the (100) Ca3Au surface (Pnma) (7.8 Å film) was studied in r2SCAN, where its average DOS within approximately ±0.2 eV of the Fermi level equals 0.687 states/eV per atom.
Within GFN1-xTB (tight binding), Al8AsP7 (P3m1) is found to have a Hill-averaged shear modulus GH of 36.27 GPa, a VRH-averaged elastic modulus E of 92.58 GPa, a frequency of the highest optical mode at Γ in the computed cell of 384.1 cm⁻¹, a ΔE_mix vs. P63mc AlAs and P63mc AlP of -12.30 meV/atom, a Voigt-Reuss-Hill Poisson ratio ν_VRH of 0.276 and a Vickers hardness HV from an empirical formula of 5.477 GPa.
Within PBE, the neutral Na vacancy in NaNCO (R3m) (32-atom cell) is found to have a total spin magnetic moment of the cell of 0.997 Bohr magnetons and a maximum spin magnetic moment on a single atom of 0.088 Bohr magnetons.
Y3Pd4 (R-3) was studied in r2SCAN, where its lattice parameter a equals 13.21 Å and its c equals 5.733 Å.
the (11-20) Pb3CdTe4 surface (R-3m) (6.7 Å film) was studied in PBEsol, where its theoretical band gap equals 0.31 eV.
Within PBE+D3(BJ), a Bi-for-S substitution (site 5 of 6) in Mo4S6SeTe (Pm) (1 in 12) is found to have a substitutional energy of 2.29 eV.
Within AM05, FeCo2Ni (P4/mmm) is found to have a formation enthalpy of -0.02 eV atom⁻¹.
Within PBE, the (10-10) GaN surface (5.6 Å film) is found to have a surface formation energy of 1.40 J/m^2.
the (110) tetragonal AgGaS2 surface (6.1 Å film) was studied in PBE0@PBE, where its ionization potential equals 7.21 eV.
Within r2SCAN, the neutral Co vacancy in TaRuCo2 (P4/mmm) (32-atom cell) is found to have an average nearest-neighbor outward relaxation at the defect site of -0.009 Å and a maximum displacement of a host atom from its unrelaxed position of 0.084 Å.
Within r2SCAN, the (100) surface of Cu3Se2 (P-421m) (9.4 Å film) is found to have a work function of 5.66 eV.
TaNbAs2 (Imm2) was studied in PET-MAD-S 1.6 (machine-learned potential) (remark: without LO-TO splitting), where its highest Γ-point phonon frequency equals 271 cm⁻¹.
Within r2SCAN, Ta3V3B4 (P2/m) is found to have an average DOS within approximately ±0.4 eV of the Fermi level of 0.335 states/eV per atom.
Within PBEsol, Pb4S2SeTe (C2/m) is found to have a volume of 28.2 Å3/atom.
Within PBEsol, the (010) ZrHfSi2 surface (P21/m) (7.5 Å film) is found to have a work function of 3.63 eV.
Within PBE, the (11-20) TaVC surface (P3m1) (4.5 Å film) is found to have a work function of 3.71 eV.
Within SevenNet-0+D3(BJ) (machine-learned potential), the neutral H interstitial in LiF (I4/mmm) (under +0.5% of biaxial strain in the (001) plane, 32-atom cell, F-rich) is found to have a defect formation enthalpy ΔHf of 2.84 eV.
Within rev-vdW-DF2, Cd substituting for Al (site 2 of 2) in Al3In (I4/mmm) (1 in 24) is found to have a substitutional energy of 0.09 eV.
the (11-20) GeSi3C3Sn surface (P3m1) (6.7 Å film) was studied in LDA, where its theoretical band gap equals 0.38 eV.
The (11-20) surface of In3Al2P3As2 (R3m) (6.2 Å film) was studied in PBE, where its surface formation energy equals 0.62 J/m^2.
Sn4Ge3 (C2/m) was studied in SCAN, where its average DOS within approximately ±0.2 eV of the Fermi level equals 0.429 states/eV per atom.
Within PET-MAD-S 1.6 (machine-learned potential), HfSi2N4 (I-42d) is found to have a volume of 10.4 Å3/atom.
A neutral O vacancy (site 3 of 3) in a sheet of H2Al2SO3 (32-atom cell, from the pure elements) was studied in vdW-DF-C09 (remark: doubtful: it includes the strain energy of another functional's geometry), where its defect formation enthalpy ΔHf equals 4.55 eV.
the (100) SnPbSeTe surface (P4/nmm) (8.8 Å film) was studied in PBEsol, where its conduction band minimum below the vacuum level equals 3.92 eV.
Within PBEsol+D3(BJ), Cu2Se (Cmcm) is found to have an average DOS within approximately ±0.4 eV of the Fermi level of 0.100 states/eV per atom.
SrLa (P-6m2) was studied in optB88-vdW (remark: doubtful: it includes the strain energy of another functional's geometry), where its formation enthalpy equals 0.08 eV atom⁻¹.
SnSSe (C2/m) was studied in HSE06, where its theoretical width of the largest electronic gap close to EF equals 1.395 eV and its theoretical energy gap between occupied and unoccupied states equals 1.395 eV. Experiment gives SnSSe (alloy, P-3m1) a band gap of 1.59 eV (nanostructure, diffuse reflectance).
TiNbN2 (I41/amd) was studied in r2SCAN, where its lattice parameter a equals 4.335 Å, its c equals 8.651 Å, its density equals 6.897 g/cm^3, its average nearest-neighbour interatomic distance equals 2.129 Å and its minimum nearest-neighbour distance equals 2.117 Å.
Se substituting for As (site 3 of 4) in GaAl5As6 (Pmm2) (4.17% Se) was studied in PBE, where its lattice parameter a equals 4.057 Å, its unit-cell edge length b equals 12.22 Å, its c equals 5.732 Å, its average bond length at the dopant site (4 nearest neighbors) equals 2.589 Å and its ΔV_atom/V_atom equals 0.469 %.
Within r2SCAN, a Br-for-O substitution in TiO2 (P6222) (16.7% Br) is found to have a theoretical width of the largest electronic gap close to EF of 3.428 eV and a theoretical energy gap between occupied and unoccupied states of 0.000 eV. When undoped TiO2 (phase not stated) is measured, the band gap is 3.03 eV (0 K, direct).
Within r2SCAN, the (010) YIn2GaN4 surface (Cm) (5.4 Å film) is found to have a surface formation energy of 1.37 J/m^2.
Within PBE, the (100) surface of SnSi2Ge3 (I-4m2) (6.1 Å film, hydrogen-capped) is found to have a distance between the slab's top and bottom atomic planes, not counting H of 4.173 Å and a smallest separation between two non-hydrogen atoms of 2.406 Å.